With DFT (r2SCAN), we obtain for Sr₃Y(BO₃)₃ (BOYS) (space group R3̄) a mean atomic volume of 13.0 Å3/atom.
Calculations on Sr₂ZnMoO₆ (space group P2₁/c) with DFT (r2SCAN) yield a modulus of rigidity of 60 GPa and an elastic modulus (E) of 159 GPa.
With r2SCAN+rVV10, we obtain for InHf₄S₈ (space group R3̄m) a mass per unit volume of 5.47 g/cm³, a signed distance to the hull of all other phases (positive above) of 40 meV per atom, a cohesive energy of 5.79 eV/atom and a density of states at the Fermi level of 0.31 per eV per atom.
Calculations on BaAs₃(100) (space group C2/m) with r2SCAN+rVV10 yield a work function of 4.13 eV.
With r2SCAN+D4, we obtain for the (01-12) surface of hexagonal Sb2Te (space group P-3m1) an E_surf of 0.43 J/m2.
Calculations on scheelite-type ScVO4 (space group I41/a) with DFT (r2SCAN) yield a bulk modulus B_0 of 174 GPa. Experiment gives ScVO4 (zircon, I41/amd) a bulk modulus of 178 GPa (300 K, high-pressure powder XRD).
Calculations on LaCuSe₂ (space group P2₁/c) with hybrid DFT (HSE06) yield a theoretical VBM–CBM gap of 1.69 eV.
With hybrid DFT (HSE06), we obtain for Ba3In2WO9 (space group P-3m1) a mean atomic volume of 14.4 Å3/atom.